DFT results

* SrBiO2Br [P21/m], (010) surface, 10.6 Å film: HSEsol electron affinity 1.83 eV
* rutile SnO$_2$(101) surface [P4$_2$/mnm], 10.7 Å thick film: r2SCAN electron affinity 6.28 eV; vs measured: SnO2 (P42/mnm): electron affinity = 4.8 eV
* Al$_5$P$_4$Sb(010) surface [Cm], 4.0 Å thick film: HSE12s electron affinity 3.57 eV
* SrBeSbH(11$\bar{2}$0) surface [P3m1], 4.2 Å thick film: MS-PBEl electron affinity 2.59 eV
* MgHgTe$_2$(110) surface [I$\bar{4}$2d], 6.8 Å thick film: HSE06 electron affinity 3.53 eV
* LiRaAgAs$_2$(100) surface [I$\bar{4}$m2], 9.2 Å thick film: MVS electron affinity 2.51 eV
* SrO$_3$(100) surface [Aea2], 8.8 Å thick film: PBEsol electron affinity 1.86 eV
* CdI2-type CoBr$_2$, nanosheet, thickness of 4 layers: mTASK electron affinity 4.20 eV
* SnHgS$_2$(11$\bar{2}$0) surface [P$\bar{3}$m1], 5.4 Å thick film: PBEsol electron affinity 4.56 eV
* Rh2O3(II)-type Ga$_2$O$_3$(100) surface, 3.7 Å thick film: HSE06 electron affinity 4.05 eV; vs measured: Ga2O3 (C2/m): electron affinity = 4 eV (single crystal, (100) face, photoemission spectroscopy)
* Al$_5$P$_2$As$_3$(100) surface [C2], 13.3 Å thick film: HSE06 electron affinity 4.44 eV
* TiSnSe$_4$ [P2/c], nanosheet, thickness of 2 layers: HSE06+D3 electron affinity 5.34 eV